{"compound": "tetragonal Ag2MgGeTe4 (100) surface", "space_group": "I-42m", "system": "6.3 Å film", "method": "WC", "computed smallest direct gap [eV]": 1.437}
{"compound": "tetragonal Cd2SSe (110) surface", "space_group": "I-42d", "system": "4.2 Å film", "method": "r²SCAN", "computed smallest direct gap [eV]": 2.389}
{"compound": "tetragonal Al2CaSe4 (100) surface", "space_group": "I422", "system": "11.2 Å film", "method": "HISS", "computed smallest direct gap [eV]": 4.085}
{"compound": "rhombohedral ScKS2 (11-20) surface", "space_group": "R-3m", "system": "3.8 Å film", "method": "HSE06", "computed smallest direct gap [eV]": 3.893}
{"compound": "monoclinic ZnBe2Se3 (010) surface", "space_group": "Cc", "system": "5.6 Å film", "method": "HSEsol", "computed smallest direct gap [eV]": 3.101}
{"compound": "tetragonal Cd3Mg2Te5 (100) surface", "space_group": "I-4m2", "system": "9.2 Å film", "method": "r²SCAN", "computed smallest direct gap [eV]": 2.247, "lab value": "Cd0.6Mg0.4Te (alloy, F-43m): band gap 2.35 eV (film, 5 K)"}
{"compound": "monoclinic Mo3W2S5Se5", "space_group": "Cm", "system": "2D slab, 2 layers", "method": "r²SCAN+D3(BJ)", "computed smallest direct gap [eV]": 1.516}
{"compound": "orthorhombic Ag2BaSiSe2Te2 (110) surface", "space_group": "Fmm2", "system": "3.6 Å film", "method": "rMS-RPBEl", "computed smallest direct gap [eV]": 2.240}
{"compound": "tetragonal CaFAt", "space_group": "P4/nmm", "system": "2D slab, 2 layers", "method": "HSE06+D3", "computed smallest direct gap [eV]": 4.289}
{"compound": "rhombohedral AuRbCsCl (11-20) surface", "space_group": "R3m", "system": "7.2 Å film", "method": "GW (G₀W₀@PBE)", "remark": "doubtful", "computed smallest direct gap [eV]": 5.433}
{"compound": "K2SbBr5", "space_group": "C2", "system": "(100) surface, 11.8 Å film", "method": "HSE06", "computed smallest direct gap [eV]": 3.107}
{"compound": "hexagonal TlBa2PCl2 (11-20) surface", "space_group": "P-6m2", "system": "6.7 Å film", "method": "PBE0@PBE", "computed smallest direct gap [eV]": 1.508}
{"compound": "trigonal SnPbMgSe3 (11-20) surface", "space_group": "P3m1", "system": "4.1 Å film", "method": "LDA", "computed smallest direct gap [eV]": 1.947}
{"compound": "monoclinic As2S2Se", "space_group": "P21/c", "method": "HISS", "computed smallest direct gap [eV]": 2.329, "hole mass (harmonic mean over directions) [m_e]": 0.828}
{"compound": "KCd2Zn2As3", "space_group": "R-3m", "method": "HSE06", "computed smallest direct gap [eV]": 0.507}
{"compound": "orthorhombic CsIO3 (110) surface", "space_group": "Pmn21", "system": "15.0 Å film", "method": "HSE12s", "computed smallest direct gap [eV]": 4.801, "lab value": "bulk CsIO3 (R3m): band gap 4.2 eV (powder)"}